Calculated properties

crystal; space group; experiment; method; volume per atom [A^3/atom]
Mg5Bi2; C2/c; -; r2SCAN+rVV10; 25.0
Na4HfTe4; I-42m; -; r2SCAN+rVV10; 37.7
Rb2SnO2; P212121; volume = 24.10 Å³/atom (diffraction); DFT (r2SCAN); 24.4
Ba2Rh2GeSi; P4mm; -; r2SCAN+rVV10; 27.9
Co4CuGa11; P2/m; -; DFT (r2SCAN); 15.1
RaSe2F10; C2/c; -; r2SCAN+rVV10; 14.4
HfZrAsP; P-6m2; -; DFT (r2SCAN); 19.1
ScGe3; Cmcm; -; DFT (r2SCAN); 18.5
BaLa2Se4; Cmcm; -; r2SCAN+rVV10; 32.4
LiGaCl3; Pnma; volume = 22.58 Å³/atom (diffraction); DFT (r2SCAN); 22.6
BaTmNpO6; P-31c; -; DFT (r2SCAN); 17.4
Zr6AuIn; Pm-3; -; DFT (r2SCAN); 21.6
LiMnTiO4; C2/c; -; r2SCAN+U; 10.6
V2Ru; P-3m1; -; DFT (r2SCAN); 13.2
UCuGa; P6_3/mmc; -; DFT (r2SCAN); 17.6
Mn2UNpO8; Cmmm; -; r2SCAN+U; 13.0